Ge₂O₈SiW (P3m1)
functional: PBEsol
remark: without LO-TO splitting
highest zone-center phonon frequency: 1048 cm⁻¹

LiNaOS (P3m1)
functional: LAK
formation energy: -1.21 eV per atom

HoIr₂Sn₂ (I4/mmm)
functional: PBEsol+U
net magnetic moment: 0.76 μB per atom

Co₆Ge₅SiTi (P6mm)
functional: MACE-MPA-0 (machine-learned potential)
lowest optical phonon at the zone centre (negative if imaginary): -82.36 cm⁻¹

BaO₆SrTi₂ (R3m), -2% biaxial strain in the (0001) plane
functional: PBE
strain normal to the (0001) plane: 0.819 %

diamond-cubic Ge (Fd-3m)
functional: WC
volume: 23.6 Å³ per atom
measured: volume 22.63 Å³/atom (298 K, diffraction)

Ga₂In₂SSe₃ (P3m1), -1% biaxial strain in the (0001) plane
functional: r²SCAN+D3(BJ)
volume: 25.8 Å³ per atom

SnPbBr4 (P2/m), +1.8% shear strain between [010] and [001]
functional: LDA
mean electron effective mass: 0.37 electron masses

CoNi₄Si₁₀ (I4/mmm), +2% biaxial strain in the (001) plane, other dimensions held
functional: PET-OMat-S (machine-learned potential)
energy relative to the unstrained cell: 9.910 meV/atom
mean in-plane stress, positive in tension: 5.908 GPa

F₆K₂MgMn (C2/m)
functional: PBE
mean distance from the Mn site to its 6 nearest neighbours: 2.150 Å

Ta4Ru2N3 (C2/m), +1.5% biaxial strain in the (001) plane
functional: WC
density of states within about 0.2 eV of the Fermi level: 0.581 states/eV per atom

Ge3Si (P-4m2), -1% uniaxial strain along [001]
functional: Tersoff (force field)
lowest optical phonon at the zone centre (negative if imaginary): 167.5 cm⁻¹

chalcopyrite MgN₂Si
functional: PBE
volume: 10.9 Å³ per atom

AlLa₂O₆Sc (R3̄), +0.8% biaxial strain in the (0001) plane
functional: PBE
energy relative to the unstrained cell: 1.656 meV/atom
mean in-plane stress, positive in tension: 2.793 GPa

Ge3Ti5C5Sn3 (P3m1)
functional: PET-OMAD-S (machine-learned potential)
remark: doubtful: it includes the strain energy of another functional's geometry
formation energy: 0.31 eV per atom

AgO₂Y (P6₃/mmc)
functional: WC
energy relative to the P-6m2 structure: -331.1 meV/atom